First-principles data

crystal  space group  case  method  volume [Å³ per atom]  measured
Cd2STe  P3m1, no. 156  -  DFT-LDA  28  -
α-tantalum metal  -  -  GGA-PBE  18  volume 18.01 Å³/atom (diffraction)
half-Heusler HfPtGe  F-43m, no. 216  ε_[001] = +2.4%, uniaxial  r²SCAN  19  -
alpha-tantalum hemicarbide  -  ε_[0001] = +3%, uniaxial  MACE-MPA-0 (machine-learned potential)  14  unstrained Ta2C (P-3m1): volume 13.77 Å³/atom (293 K, diffraction)